crystal, symmetry, system, theory, result, measured
Ga3In2N5, "P3m1, no. 156", -, r2SCAN, cell volume per atom 13.0 Å³ per atom, -
BaCu2S2, "I4/mmm, no. 139", -, "HSE06, with r2SCAN's spin-orbit correction", computed absorber band gap in the cell 1.44 eV, BaCu2S2 (phase not stated): band gap 2.3 eV
MnFe2Sb3, P63/mcm, -, r2SCAN, mass density 7.58 g cm⁻³; energy above the convex hull of competing phases 97 meV per atom; E_coh 3.35 eV atom⁻¹; D(EF) 0.63 per eV per atom, -
seifertite (O2Si), -, -, r2SCAN, formation energy per atom -2.82 eV atom⁻¹, "O2Si (alpha quartz, P3121): formation enthalpy -910.94 kJ/mol"
BaIr2O5, "P-1, no. 2", -, r2SCAN, computed E_gap 0.00 eV, -
Ca4H10O19Si4Zr, "P1, no. 1", -, "the learned potential PET-MAD, at its own relaxed structure and not DFT's", MLIP-relaxed volume 10.35 Å³ per atom; MLIP formation energy (MLIP-relaxed structures) -2.393 eV atom⁻¹; MLIP energy above competing phases (MLIP-relaxed structures) 45 meV per atom, -
PtSnY, "Pnma, no. 62", -, r2SCAN, cell volume per atom 21.8 Å³ per atom, -
AlBaCdCuSe4, "I-4, no. 82", (001)-oriented surface, r2SCAN+rVV10, surface formation energy 0.53 J m-2, -
CsGe, I41/acd, -, r2SCAN, cell volume per atom 39.0 Å³ per atom, "CsGe (P-43n): volume 39.77 Å³/atom (296 K, diffraction)"
HfNbFe4, F-43m, -, r2SCAN, mass density 9.74 g cm⁻³; energy above the convex hull of competing phases 16 meV per atom; E_coh 5.37 eV atom⁻¹; D(EF) 0.72 per eV per atom, -
MnWN2, P63/mmc, -, r2SCAN, net spin moment 0.00 μB per atom, -
Mn2PdPt, "Cmmm, no. 65", -, r2SCAN, net spin moment 0.00 μB per atom, -